In experiments on BaZrS3 (distorted perovskite (GdFeO3 type), Pnma), the static permittivity is 80 (single crystal, impedance spectroscopy). When BaZrS3 (barium zirconium sulfide) (R-3c) is calculated with r2SCAN+D3(BJ)-ATM (remark: doubtful), the total (electronic + ionic) dielectric constant is 82.
We ran vdW-DF-cx on Zn2NiCu (P4/mmm) and found that its DOS within ~0.2 eV of E_F is 0.430 states/eV per atom and its average electron speed at the Fermi level is 6.528 10⁵ m/s.
When AlMg4 (Immm) is calculated with DFT (r2SCAN), the bulk modulus B is 46 GPa.
We ran DFT (r2SCAN) on OsThH6 (R-3m) (pressure: 2 GPa) (remark: without LO-TO splitting) and found that its highest-frequency Γ mode without LO–TO splitting is 2132 1/cm.
When CoSrF6 (R-3m) is calculated with DFT (r2SCAN), the mean atomic volume is 13 Å^3/atom.
We ran DFT (PBEsol) on Rh6La2BC (Fm-3m) (remark: without LO-TO splitting) and found that its highest-frequency Γ mode without LO–TO splitting is 592 1/cm.
As measured, PbS (Fm-3m) has a highest zone-centre phonon of 65 cm⁻¹ (at 300 K). We ran DFT (PBEsol) on galena (PbS) (Fm-3m) (remark: without LO-TO splitting) and found that its highest-frequency Γ mode without LO–TO splitting is 62 1/cm.
When Au2BaO4 (I41/a) (uniaxial [001] strain of +2.4%) is calculated with DFT (r2SCAN), the E_strain is 4.500 meV atom⁻¹ and the σ_uniaxial (tensile > 0) is 3.965 GPa.
We ran DFT (PBEsol) on Zn3RhZr3Ge2 (P-62m) and found that its bulk modulus B is 138 GPa.
We ran SCAN0 on CdLa2SiO6 (R-3) (on the lattice of MgLa2SiO6) and found that its calculated direct gap E_g,dir is 7.344 eV.
We ran CAM-B3LYP on Sn2ZrS2Se4 (P-3m1) and found that its calculated direct gap E_g,dir is 4.028 eV.
When Ti6GaC (R-3) is calculated with rev-vdW-DF2 (remark: doubtful: it includes the strain energy of another functional's geometry), the formation energy per atom is -0.4 eV atom⁻¹.
When K5YBa2S6 (C2/m) is calculated with DFT (r2SCAN) (remark: without LO-TO splitting), the highest-frequency Γ mode without LO–TO splitting is 296 1/cm.
We ran hybrid DFT (HSE06) on CuLu3O6 (P-1) and found that its mean atomic volume is 12 Å^3/atom.
When In2La4CaSrN2 (I4/mmm) is calculated with hybrid DFT (HSE06), the mean atomic volume is 27 Å^3/atom.
We ran HISS+SOC on AlTi2TaB8 (P6/mmm) and found that its calculated band gap is 0.0 eV.